Simulation summary

Q: What does DFT (PBEsol) give for Na3LiCl3I (R3m) (+2% biaxial strain in the (0001) plane)?
A: The hole mass (harmonic mean over directions) is 0.687 m_e, the energy relative to the unstrained cell is 2.292 meV/atom and the mean in-plane stress, positive in tension is 0.818 GPa.

Task: estimate the r2SCAN+D3(BJ) result for TaNbW2S8 (P1, No. 1) ((100) biaxial strain, ε = -2%).
Answer: lattice constant a 3.186 Å, lattice constant b 5.533 Å, lattice constant c 12.67 Å, density 6.893 g/cm³, mean distance to the nearest neighbour 2.406 Å and shortest distance from Ta to its first shell of neighbours 2.425 Å

In experiments on Ti (P63/mmc), the volume is 17.66 Å³/atom (diffraction).
Task: estimate the MEAM (force field) result for Ti (P6/mmm).
Answer: volume 17.5 Å³/atom

When unstrained ZnGeN2 (Pna21) is measured, the band gap is 3.2 eV (powder, diffuse reflectance at room temperature).
Q: What does DFT (PBE) give for orthorhombic ZnGeN2 (+4.5% shear, axes [001] and [010])?
A: The calculated band gap is 1.85 eV.

Task: estimate the rev-vdW-DF2 result for Mo2S2SeTe (P3m1).
Answer: volume 20.3 Å³/atom

Task: estimate the DFT (PBE) result for Sn2Sb2Se5 (Cm, No. 8) (-1% [100] uniaxial strain).
Answer: volume 29.2 Å³/atom

Q: What does DFT (PBE) give for BaAg2Ga (R-3m, No. 166) (remark: doubtful: it includes the strain energy of another functional's geometry)?
A: The formation energy is -0.25 eV/atom.

Task: estimate the r2SCAN meta-GGA result for InGaPAs (R3m, No. 160).
Answer: formation energy -0.42 eV/atom

Task: estimate the PET-OMAD-S (machine-learned potential) result for TaSiC2 (R3m, No. 160).
Answer: formation energy 0.06 eV/atom

Task: estimate the r2SCAN meta-GGA result for ZrMn4Al8 (I4/mmm, No. 139) (under 4 GPa pressure).
Answer: lattice constant a 8.569 Å, lattice constant c 4.802 Å, density 4.962 g/cm³, mean distance to the nearest neighbour 2.519 Å, shortest distance from Zr to its first shell of neighbours 2.928 Å and longest distance from Zr to its first shell of neighbours 3.259 Å

Q: What does MACE-MPA-0 (machine-learned potential) give for ScGaN2 (R-3m) (-1.5% uniaxial strain along [0001])?
A: The volume is 10.4 Å³/atom.

Task: estimate the rev-vdW-DF2 result for CdIn (Pm-3m).
Answer: density of states at the Fermi level 0.462 states/eV per atom, mean Fermi velocity 13.57 10⁵ m/s and energy relative to the Cmmm structure 22.60 meV/atom

Q: What does WC give for In2GaSbAs2 (Imm2) (remark: without LO-TO splitting)?
A: The highest zone-center phonon is 249 cm-1.

Task: estimate the DFT (PBE) result for Ti2PdZn (P4/mmm, No. 123).
Answer: formation energy -0.33 eV/atom

Task: estimate the HSEsol result for a two-dimensional structure of SnMgO2 (uniaxial ε = -1.5% along the shortest lattice translation).
Answer: calculated smallest direct gap 3.920 eV

Q: What does DFT (PBE) give for ZnSiO3 (Ibam, No. 72) ((001) biaxial strain, ε = -2.25%)?
A: The energy relative to the unstrained cell is 6.609 meV/atom and the mean in-plane stress, positive in tension is -3.033 GPa.

Task: estimate the DFT-LDA result for BiAl3O6 (Cm, No. 8) (remark: doubtful).
Answer: hole mass (harmonic mean over directions) 3.224 m_e

Q: What does DFT (PBE) give for ordered Sn0.5Ge0.5 (Fmmm, No. 69) ((001) biaxial strain, ε = +1.5%)?
A: The lattice constant a is 5.565 Å, the lattice constant b is 6.193 Å, the lattice constant c is 11.38 Å, the density is 6.481 g/cm³, the mean distance to the nearest neighbour is 2.751 Å and the shortest distance from Sn to its first shell of neighbours is 2.869 Å.

Q: What does PET-OMat-S (machine-learned potential) give for FeNi5 (P-3m1, No. 164) (+1.2% [0001] uniaxial strain)?
A: The volume is 11.0 Å³/atom.

Q: What does SevenNet-0 (machine-learned potential) give for Ca2TiSnO6 (I4/m) (remark: without LO-TO splitting)?
A: The highest zone-center phonon is 782 cm-1.

Q: What does PBE0@PBE give for Zn2SnSiO6 (R3, No. 146)?
A: The calculated band gap is 5.03 eV.

Q: What does DFT (PBEsol) give for PdAuBi8 (C222) (-3% biaxial strain in the (100) plane)?
A: The volume is 27.5 Å³/atom.

Q: What does GFN1-xTB (tight binding) give for Ga2Al2SbAs3 (Amm2, No. 38)?
A: The volume is 23.9 Å³/atom.

Task: estimate the r2SCAN meta-GGA result for WSe3 (Pm-3m) (remark: doubtful).
Answer: mean Fermi velocity 5.610 10⁵ m/s